{"formula": "trigonal C5MoSi2Ta2", "sg": "P3m1", "case": "ordered P3m1 structure with 21% unlike-atom pairs", "xc": "PET-OMAD-S (machine-learned potential)", "energy relative to the P3m1 order with 43% unlike pairs [meV/atom]": -27.16}
{"formula": "ε-Co3N", "case": "biaxial ε∥ = +0.8%, (10-10) plane", "xc": "DFT (r2SCAN)", "net magnetic moment [μB/atom]": 0.94}
{"formula": "trigonal MoS2Se4V2", "sg": "P3m1", "xc": "rVV10", "formation energy [eV/atom]": -0.72}
{"formula": "trigonal Br6GeSbTl", "sg": "P312", "xc": "SCAN+rVV10", "volume [Å³/atom]": 34.8}
{"formula": "cubic Ca4NaO12Ta3", "sg": "Im-3m", "xc": "MACE-MPA-0 (machine-learned potential)", "lowest optical phonon at the zone centre (negative if imaginary) [cm⁻¹]": -228.1}
{"formula": "cubic BrIn", "sg": "Pm-3m", "xc": "WC", "hole mass (harmonic mean over directions) [m_e]": 0.235}
{"formula": "tetragonal O2Sc", "sg": "I4_1/amd", "xc": "DFT-LDA", "formation energy [eV/atom]": -2.82}
{"formula": "cubic GeNSc3", "sg": "Pm-3m", "case": "pressurized to 6 GPa", "xc": "DFT (PBEsol)", "density of states within about 0.2 eV of the Fermi level [states/eV per atom]": 0.532}
{"formula": "rhombohedral Ni2S3", "sg": "R-3", "case": "keeping the Ni2Se3 lattice", "xc": "DFT (r2SCAN)", "mean distance to the nearest neighbour [Å]": 2.334, "mean distance from the S site to its 4 nearest neighbours [Å]": 2.381}
{"formula": "monoclinic Nb2Re2S7Te", "sg": "Pm", "case": "+1.5% uniaxial deformation along [010], cell otherwise fixed", "xc": "r2SCAN+D3(BJ)", "mean electron effective mass [m_e]": 2.28}
{"formula": "monoclinic Co4Ni3Ru", "sg": "C2/m", "xc": "DFT (r2SCAN)", "density [g/cm³]": 9.554, "mean distance to the nearest neighbour [Å]": 2.480, "lattice constant a [Å]": 16.53, "lattice constant b [Å]": 2.500, "lattice constant c [Å]": 4.329, "β of the conventional cell [°]": 94.50}
{"formula": "tetragonal FrHgLiS2", "sg": "I-4m2", "xc": "hybrid DFT (HSE06)", "volume [Å³/atom]": 26.8}
{"formula": "Fe7Ni2", "sg": "P-3m1", "xc": "DFT-LDA", "net magnetic moment [μB/atom]": 2.12}
{"formula": "N-Nb2O5", "sg": "C2/m", "xc": "DFT (r2SCAN)", "volume [Å³/atom]": 14.1, "measured": "Nb2O5 (C2/c): volume = 11.91 Å³/atom (diffraction)"}
{"formula": "trigonal Hg2MgTe3", "sg": "P-3m1", "case": "keeping the CdHg2Te3 lattice", "xc": "DFT (r2SCAN)", "density of states within about 0.2 eV of the Fermi level [states/eV per atom]": 0.527}
{"formula": "tetragonal Mo4W3", "sg": "I4/mmm", "xc": "DFT (r2SCAN)", "volume [Å³/atom]": 15.8}